Comparing methods with experiment: lattice constant c

### HfGeO4 (I41/a)
| source | value | notes |
|---|---|---|
| lab | 10.5 Å | scheelite |
| lab | 10.497 Å | - |
| HSE06 | 10.51 Å | calculated |
| PBE0 | 10.51 Å | calculated |
| RPBE | 10.76 Å | calculated |
| r²SCAN | 10.5 Å | calculated |
| B3LYP | 10.63 Å | calculated |
| LDA | 10.37 Å | calculated |
| rVV10 | 10.66 Å | calculated |
| revPBE | 10.72 Å | calculated |

### W2B (I4/mcm)
| source | value | notes |
|---|---|---|
| lab | 4.74 Å | γ, tetragonal |
| lab | 4.744 Å | powder, X-ray diffraction |
| lab | 4.75 Å | C16 |
| r²SCAN | 4.761 Å | calculated |
| PBE | 4.782 Å | calculated |
| PBEsol | 4.748 Å | calculated |
| LDA | 4.719 Å | calculated |

### ScMn4Al8 (I4/mmm)
| source | value | notes |
|---|---|---|
| lab | 5.063 Å | diffraction |
| PBE | 4.992 Å | calculated |
| PBEsol | 4.865 Å | calculated |

### CeB2C2 (P4/mbm)
| source | value | notes |
|---|---|---|
| lab | 3.844 Å | diffraction |
| PBE | 3.768 Å | calculated |

### beta-USi2 (P6/mmm)
| source | value | notes |
|---|---|---|
| lab | 3.852 Å | X-ray diffraction |
| PBEsol | 3.756 Å | calculated |

### CuGaI4 (I-4)
| source | value | notes |
|---|---|---|
| lab | 11.497 Å | diffraction |
| HSE06 | 11.33 Å | calculated |
| PBE | 11.41 Å | calculated |
| PBEsol | 11.33 Å | calculated |

### RbTlO2 (R-3m)
| source | value | notes |
|---|---|---|
| lab | 19.14 Å | CsCl2I type |
| lab | 19.1 Å | α-NaFeO2 type |
| PBEsol | 18.99 Å | calculated |

### LuTlS2 (R-3m)
| source | value | notes |
|---|---|---|
| lab | 22.59 Å | alpha-NaFeO2 type |
| PBEsol | 22.17 Å | calculated |
| r²SCAN | 22.53 Å | calculated |
| HSE06 | 22.59 Å | calculated |

### alpha-MgH2
| source | value | notes |
|---|---|---|
| lab | 3.021 Å | rutile, powder, synchrotron XRD |
| lab | 3.021 Å | rutile, 298 K |
| lab | 3.01 Å | α, rutile |
| lab | 3.02 Å | tetragonal |
| MS2 | 2.984 Å | calculated |
| r²SCAN | 2.99 Å | calculated |
| PBEsol | 3.006 Å | calculated |
| vdW-DF-cx | 3.024 Å | calculated |
| PBE0 | 2.999 Å | calculated |
| PBE+D3 | 2.988 Å | calculated |
| PBE | 3.008 Å | calculated |
| HSE06 | 2.997 Å | calculated |

### 18R-ZnS (R3m)
| source | value | notes |
|---|---|---|
| lab | 46.8 Å | 15R, hexagonal axes |
| lab | 46.79 Å | SiC-type polytype, c = 46.79 A |
| r²SCAN | 56.07 Å | calculated |
| PBE | 56.64 Å | calculated |
| PBEsol | 55.76 Å | calculated |

### WS2 (R3m)
| source | value | notes |
|---|---|---|
| lab | 18.45 Å | 3R |
| lab | 18.49 Å | diffraction |
| PBE+D3(BJ) | 18.1 Å | calculated |

### NaLi3H8N4 (I-4)
| source | value | notes |
|---|---|---|
| lab | 11.478 Å | X-ray diffraction |
| PBEsol | 11.47 Å | calculated |

### YCuAl (P-62m)
| source | value | notes |
|---|---|---|
| lab | 4.038 Å | hexagonal ZrNiAl type, 300 K, powder XRD |
| lab | 4.023 Å | Single-crystal X-ray diffraction |
| r²SCAN | 3.858 Å | calculated |
| PBEsol | 3.844 Å | calculated |

### PrNi4B (P6/mmm)
| source | value | notes |
|---|---|---|
| lab | 6.951 Å | 298 K |
| lab | 6.972 Å | 298 K |
| PBE | 6.984 Å | calculated |

### Cs3GeF7 (P4/mbm)
| source | value | notes |
|---|---|---|
| lab | 6.253 Å | diffraction |
| HSE06 | 6.276 Å | calculated |
| r²SCAN | 6.257 Å | calculated |

### TiO2 (I41/amd)
| source | value | notes |
|---|---|---|
| lab | 9.53 Å | anatase, nonstandard C-centred cell, Z = 8, X-ray diffraction |
| r²SCAN | 8.355 Å | calculated |